Computed values

At the HSE06@PBE level, Sr3GeTe in P3m1, no. 156 shows a computed minimum direct band gap of 1.049 eV. According to PBE, ZnHfP2 in R3m, no. 160 (pressure: 1 GPa) has a hole effective mass mh* harmonically averaged over directions of 0.578 mₑ. According to MS2, SnGe3Si8 in P3m1 has a computed Eg of 0.35 eV. According to PBE0, InGaP2 in P3m1, no. 156 (-4.5% biaxial strain in (0001), no Poisson relaxation) has a computed Eg of 2.35 eV. When unstrained Ga0.5In0.5P (alloy, F-43m) is measured, the band gap is 1.9 eV (298 K, direct, random alloy (disordered Ga/In)). According to GW (G0W0 from LDA), CuAu-ordered Ga2PAs in P-4m2, no. 115 ((001) in-plane biaxial strain of -3%) has a computed Eg of 1.40 eV. When unstrained Ga2PAs (alloy, F-43m) is measured, the band gap is 2.0 eV (300 K). According to PBEsol, FePd2Pt in Pmmm, no. 47 (+1.6% uniaxial deformation along [010]) has a longest Pt–neighbour distance in the first coordination sphere of 2.743 Å and a mean lateral strain ε_lat of -0.599 %. According to EAM (force field), Co2CuAl2 in R-3m, no. 166 ((0001) in-plane biaxial strain of -3.6%) has a V/N of 12.7 Å^3/atom. According to PBE, TiNbRu2 in P4/mmm has a formation energy per atom of -0.47 eV atom⁻¹. At the HSE06 level, GaN in Fmm2 (at 1.5 GPa) shows a computed minimum direct band gap of 2.776 eV. Experiment gives GaN (2H, P63mc) at ambient pressure a band gap of 3.4 eV. At the PBE+D3(BJ) level, Al4As3Sb in R3m, no. 160 ((0001) in-plane biaxial strain of -1%) shows a strain energy per atom of 2.267 meV atom⁻¹ and a mean in-plane stress (negative in compression) of -1.514 GPa. According to LDA, GaAlAsSb in P3m1, no. 156 ((0001) in-plane biaxial strain of -2%) has a V/N of 24.1 Å^3/atom. According to PBE, zinc-blende GaP has a static dielectric constant κ of 12.9. In the lab, it shows a static permittivity of 11.11 (cubic). At the Stillinger-Weber (force field) level, Hg2Cd2S3Se in P3m1, no. 156 shows a V/N of 25.7 Å^3/atom. According to WC, WAs in I4_1md, no. 109 has an electronic density of states near the Fermi level (within about 0.2 eV) of 0.633 states/eV per atom and an avg. Fermi velocity vF of 4.109 10⁵ m/s. According to revPBE+D3(BJ), BiSb3S2Te4 in Cm, no. 8 has a computed minimum direct band gap of 0.161 eV. According to PBEsol, CrB-type CuZr (+3% uniaxial deformation along [001]) has a longest Zr–neighbour distance in the first coordination sphere of 3.332 Å and a mean lateral strain ε_lat of -0.964 %. At the SevenNet-0 (machine-learned potential) level, TiZr2Al in R-3m, no. 166 (+0.8% uniaxial deformation along [11-20]) shows a V/N of 20.1 Å^3/atom. According to r2SCAN, Y2Zr2O5Se2 in I4/mmm (at 4 GPa) has a lattice constant a of 3.922 Å, a lattice parameter c of 24.22 Å, a density of 5.333 g/cm3, a mean NN distance of 2.262 Å and a mean bond length between the Zr site and its 5 nearest neighbours of 2.031 Å. At the PBEsol level, CdSiN2 in R3m, no. 160 shows a V/N of 12.1 Å^3/atom. At the PBEsol level, Mn2Co2N in P4/mmm (+2% biaxial strain in the (110) plane, other dimensions held) shows an electronic density of states near the Fermi level (within about 0.2 eV) of 1.227 states/eV per atom, a spin polarization around the Fermi energy of -16.80 %, a maximum spin magnetic moment on a single atom of 1.998 Bohr magnetons, a strain energy per atom of 7.589 meV atom⁻¹ and a mean in-plane stress (negative in compression) of 7.330 GPa. At the LDA level, an isolated sheet of BiSbTe3 shows an ionization potential (IP) of 5.27 eV. At the PET-MAD-S 1.6 (machine-learned potential) level, MgHgS2 in R3m, no. 160 (-1.6% uniaxial deformation along [11-20]) shows a V/N of 24.3 Å^3/atom. At the MACE-MPA-0 (machine-learned potential) level, Sc2RuBiO6 in R3, no. 146 shows a C44 of 47.00 GPa, a ν (Hill average) of 0.362, a speed of sound (longitudinal, polycrystalline) of 5.496 km s⁻¹, a vt (polycrystal) of 2.558 km s⁻¹ and a Debye characteristic temperature from elastic data of 366.2 K. At the PBE level, delafossite InCuO2 in R-3m, no. 166 shows a density of 6.137 g/cm3, a mean NN distance of 1.938 Å, a lattice constant a of 3.360 Å, a lattice parameter c of 17.47 Å and a mean bond length between the In site and its 6 nearest neighbours of 2.213 Å. In experiments on InCuO2 (R-3m), a = 3.292, c = 17.388 Å (diffraction).